Simulation summary

PBE0 run on GdMnO3 (Pnma) finished: spin moment of Gd = 6.87 μB, spin moment of Mn = 3.29 μB
r2SCAN+D4 run on chalcopyrite CuGaS2 finished: volume = 18.4 Å³ per atom [observed: volume = 18.72 Å³/atom (diffraction)]